DFT results

Ti2VCN2 [C2/m], -1.5% biaxial strain in the (100) plane by LDA -> near-Fermi-level density of states (DOS, window half-width ≈ 0.4 eV) 0.414 states/eV per atom, ΔE vs. the undeformed cell 8.098 meV per atom, avg. in-plane stress (+ = tension) -9.773 GPa
KLaTi2O6 [P4/mmm, tetragonal] by PBE -> formation energy per atom -3.07 eV per atom
AlNiCu [P3m1] by PBEsol -> computed bandgap energy 0.00 eV
ordered Si0.5Ge2.5P4 [Pm, monoclinic] by HSE06 -> computed bandgap energy 0.18 eV
cubic perovskite SrMnO3 by r2SCAN+rVV10 -> volume 10.9 Å³/atom [expt.: SrMnO3 (P63/mmc): volume = 11.64 Å³/atom (diffraction)]
PbSnSe2 [R-3m, rhombohedral], +1.2% [11-20] uniaxial strain by PBE -> volume 28.9 Å³/atom
ordered Sn0.25Si0.75O2 [C2/m, monoclinic] by PBEsol -> formation energy per atom -2.47 eV per atom
ordered NiGe0.25Si0.75 [Pm, monoclinic], (001)-plane biaxial strain: -1% by PBEsol -> near-Fermi-level density of states (DOS, window half-width ≈ 0.2 eV) 0.288 states/eV per atom, ΔE vs. the undeformed cell 2.200 meV per atom, avg. in-plane stress (+ = tension) -2.862 GPa
RuNiCl6, 2D sheet by PBEsol -> electron affinity χ 5.84 eV
ZrSSe, 2D sheet, isotropic in-plane strain of +2% by HSE06@PBE (remark: doubtful) -> electron affinity χ 4.63 eV
CrP [P6_3/mmc, hexagonal] by LDA -> ρ_calc 5.899 g/cm^3, nearest-neighbor distance averaged over all atoms 2.286 Å, a 3.022 Å, c 5.908 Å, average Cr-site bond length (6 nearest neighbors) 2.286 Å [expt.: CrP (Pnma): density = 5.49 g/cm³ (theoretical density)]
tetragonal BaTiO3 [P4mm], +1.5% biaxial strain in the (001) plane by HSE06 -> computed bandgap energy 3.16 eV [expt.: unstrained BaTiO3 (P4mm): band gap = 3.2 eV]